At the PBEsol level, Hf3Pt3Ge2C (I-4m2) (on the lattice of Ti3Pt3Ge2C) shows a lowest zone-centre optic mode frequency (negative when imaginary) of 42.85 cm⁻¹.
According to vdW-DF3-opt2, cubic mercury telluride (F-43m) has a mean atomic volume of 35.9 Å3/atom. Experimentally, HgTe (F-43m) has a volume of 34.01 Å³/atom (diffraction).
According to r2SCAN+SOC, TiZn (P4/mmm) has a ρ0λ within the basal plane of 7.895 10⁻¹⁶ Ω m² and a product of resistivity and electron mean free path along the c direction of 13.07 10⁻¹⁶ Ω m².
According to PBEsol, Sb₃GaAlAs₅ (Cm) has a Γ-point frequency of the computational cell's topmost phonon branch of 254.5 cm⁻¹.